Computed values

According to r2SCANh, HfO₃₂Sc₁₅TlZn₇ (space group Cm) has a computed band gap of 2.8 eV.
At the r2SCAN+U+rVV10 level, O₁₃Tc₂W₂ (space group C2) shows a computed band gap of 2.7 eV.
According to DD-r2SCANH, CaB4O7 (space group Pnma) has a computed band gap of 10.5 eV.
According to HSE, ClCs₂LaO₁₂Sb₄ (space group R-3) has a computed band gap of 3.9 eV.
According to HSE, As₂Cd₂Ra (space group Pnma) has a computed band gap of 0.5 eV.
According to r2SCAN+rVV10, Ca₂O₆PtTi (space group P2₁/c) has a computed band gap of 1.5 eV.
According to HSE, ordered Cs₁.₅K₁.₅Ba₂TaO₆ (space group F222) has a computed band gap of 3.6 eV.
At the HSE level, GaS (gallium monosulfide) (space group R3m) shows a computed band gap of 2.3 eV. Measurements on GaS (3-layer polytype, R3m) find a band gap of 2.53 eV (nanostructure, optical).
At the an optimally tuned hybrid with spin-orbit coupling level, chalcopyrite CuAlS2 (space group I-42d) shows a computed band gap of 3.6 eV. As measured, it has a band gap of 3.49 eV (chalcopyrite, direct).
At the r²SCAN level, Ca₂Sb₆Th₃Y (space group P-31m) shows a computed band gap of 0.0 eV.
At the HSE level, As₆CaO₂₄Th₄ (space group I-4m2) shows a computed band gap of 5.3 eV.
At the HSE level, AlCu₃Hf₅Ir₂Sn₄ (space group Imm2) shows a computed band gap of 0.4 eV.
At the DD-r2SCANH with spin-orbit coupling level, V2W3O14 (space group P1) shows a computed band gap of 3.2 eV.
At the HSE level, pyrochlore gadolinium zirconate shows a computed band gap of 4.6 eV.
According to r²SCAN, Cs₂ZrO₃ (cesium metazirconate) (space group Cmcm) has a computed band gap of 4.4 eV.
According to r2SCANh, Ge₆IrO₂₄TaZn₈ (space group P-1) has a computed band gap of 1.9 eV.
At the r²SCAN level, Co₇Fe (space group Fm-3m) shows a computed band gap of 0.0 eV.
At the DD-r2SCANH with spin-orbit coupling level, Cs₂O₄PbTi (space group R-3m) shows a computed band gap of 6.0 eV.
At the HSE level, NaSH (space group P4/nmm) shows a computed band gap of 4.2 eV.
At the HSE level, ordered Mg₀.₅Zn₀.₅Se (space group P-4m2) shows a computed band gap of 2.9 eV.
At the r2SCAN+rVV10 level, BiRh₃Te₂ (space group Cmcm) shows a computed band gap of 0.0 eV.
At the HSE level, Ga₂GeS₄Se₄Zn₃ (space group P-4) shows a computed band gap of 2.1 eV.
At the HSE level, AsCuF₆N₂ (space group P2₁2₁2₁) shows a computed band gap of 4.5 eV.
According to HSE, Bi₃Sc₃Zr₂ (space group P6₃/mcm) has a computed band gap of 0.0 eV.